Calculated properties

Formula & Symmetry & System & Theory & Remark & Result & experiment \\
\hline
tetragonal ordered Al$_{0.5}$Ga$_{0.5}$P & P-4m2, No. 115 & iron atom occupying an aluminum lattice site ($\mathrm{Fe_{Al}}$), 25% Fe-doped & DFT-HSE06 & doubtful: the step to a band edge, which was taken from another method's bands, may not hold here & calculated E$_{LUMO}$ − E$_{HOMO}$ 0.000 eV & - \\
LaYNb2O8 & C2 & - & HSE06@PBE & - & calculated band gap 5.54 eV & - \\
tetragonal Zr$_2$TiHfO$_8$ & P-42m, No. 111 & - & MACE-MPA-0 (machine-learned potential) & - & formation energy per atom -3.46 eV/atom & - \\
monoclinic Y$_2$Ge$_2$O$_7$ (yttrium pyrogermanate) & C2/m, No. 12 & - & DFT-PBEsol & - & cell volume per atom 14.0 Å³/atom & Y2Ge2O7 (P43212): volume = 13.01 Å³/atom (295 K, diffraction) \\
trigonal K$_2$TeO$_3$ (potassium tellurite) & P-3, No. 147 & - & SCAN & - & hole effective mass (harmonic mean over directions) 2.172 m₀ & - \\
Co2Pt3Ni & C2/m & (100) surface, 13.1 Å film & EAM (force field) & - & E$_{surf}$ 2.32 J m⁻² & - \\
3R-silver indium oxide (11-20) surface & - & 9.9 Å thick film & PET-OMat-S (machine-learned potential) & - & E$_{surf}$ 0.80 J m⁻² & - \\
R-niobium pentoxide (100) surface & - & 12.9 Å thick film & DFT-PBEsol & - & average distance from each atom to its closest neighbor 1.845 angstrom; distance between the top and bottom atomic planes of the slab 10.93 angstrom; minimum distance between any two atoms 1.760 angstrom & - \\
halite (sodium chloride) & - & (110) facet, 9.9 Å thick film & PBE+D4 & - & ionization potential (IP) 6.22 eV & NaCl (Fm-3m): ionisation energy = 9 eV \\
wurtzite zinc selenide (10-10) surface & - & 13.8 Å thick film & DFT-PBE & - & calculated minimum direct band gap 1.721 eV & bulk ZnSe (wurtzite, P63mc): band gap = 2.8 eV \\
monoclinic Sn$_3$Cd$_3$Cu$_2$O$_8$ & C2, No. 5 & - & DFT-r2SCAN & - & length of lattice vector a 7.903 angstrom; unit cell dimension b 8.139 angstrom; c 7.300 angstrom & - \\
zinc-blende InP & F-43m & - & HSE06@PBE & - & calculated band gap 1.36 eV & band gap = 1.34 eV (zincblende, 300 K, direct) \\
orthorhombic NiPtGe$_2$ (010) surface & Pmc2$_1$, No. 26 & 6.1 Å thick film & DFT-PBEsol & - & vacuum work function 4.64 eV & - \\
Fe4MnCo2Pt & P4/mmm & - & optB88-vdW & doubtful: it includes the strain energy of another functional's geometry & formation energy per atom 0.02 eV/atom & - \\
alpha-bismuth selenide & - & - & PBE+D4 & - & cell volume per atom 28.1 Å³/atom & volume = 28.38 Å³/atom (diffraction) \\
orthorhombic ReTaS$_2$Te$_2$ (110) surface & Imm2, No. 44 & 5.1 Å thick film & DFT-r2SCAN & - & ionization potential (IP) 4.88 eV & - \\